Calculated properties

YCuSn (space group P63mc) | SCAN+rVV10 | mean atomic volume: 20.9 Å³/atom
BaAcGaO4 (space group I4mm) | DFT (r2SCAN) | formation energy: -2.92 eV atom⁻¹
Ta3Ag2Au (space group C2/m) | hybrid DFT (HSE06) | formation energy: 0.28 eV atom⁻¹
InAl2N3 (space group P-3m1) | PET-MAD-S 1.6 (machine-learned potential) | lattice thermal conductivity (κxx + κyy + κzz)/3 at room temperature: 10.87 W/(m K) | in-plane (⊥ c) lattice thermal conductivity at room temperature: 11.01 W/(m K) | phonon thermal conductivity along the c-axis at room temperature: 10.58 W/(m K) | mean phonon thermal conductivity κph at room temperature, excluding phonon-isotope scattering: 10.88 W/(m K)
Pd2Ag3 (space group R-3m) | PET-OMat-S (machine-learned potential) | formation energy: -0.06 eV atom⁻¹
Al2B4N5Sb (space group R3) | DFT (r2SCAN) | mean atomic volume: 9.8 Å³/atom
NbPtZn (space group Cmcm) | hybrid DFT (HSE06) (remark: doubtful: it relaxed to a cell whose proportions differ from the given one's by over 8%) | mean atomic volume: 16.1 Å³/atom
LuZrGe (space group P4/nmm) | DFT (r2SCAN) | formation energy: -0.78 eV atom⁻¹
HgCd3Te4 (space group I-42m) | PET-OMAD-S (machine-learned potential) | lattice thermal conductivity (κxx + κyy + κzz)/3 at room temperature: 1.891 W/(m K) | in-plane (⊥ c) lattice thermal conductivity at room temperature: 1.913 W/(m K) | phonon thermal conductivity along the c-axis at room temperature: 1.848 W/(m K) | mean phonon thermal conductivity κph at room temperature, excluding phonon-isotope scattering: 1.901 W/(m K)
BaSrScSbO6 (space group Cm) | hybrid DFT (HSE06) | calculated bandgap: 5.49 eV
Rb2YScSe4 (space group P2/m), uniaxially strained by +1.2% along [001] | GW (G0W0@PBEsol) | calculated smallest valence-to-conduction band gap at the same k-point: 3.014 eV
MoSi4C5 (space group P3m1) | MACE-MPA-0 (machine-learned potential) (remark: without LO-TO splitting) | highest optical phonon frequency at Γ: 849 1/cm
IrAgCuAl (space group F-43m) | DFT (r2SCAN) | minimum optical phonon frequency ω_min at the Γ point (imaginary modes negative): 133.3 1/cm
Be2PbSiP4 (space group I-4), lattice parameters set to Be2GeSiP4 values | DFT (r2SCAN) | average nearest-neighbor distance ⟨dNN⟩: 2.168 Å | average Pb-site bond length (4 nearest neighbors): 2.510 Å
Ti3Mg5 (space group Pmmm), on the lattice of Ti3In5 | DFT (r2SCAN) | average nearest-neighbor distance ⟨dNN⟩: 2.978 Å | average Mg-site bond length (12 nearest neighbors): 3.052 Å
β-Ti3Au (space group Pm-3n) | PET-OMat-S (machine-learned potential) | mean atomic volume: 16.7 Å³/atom; vs experiment: volume 16.54 Å³/atom (diffraction)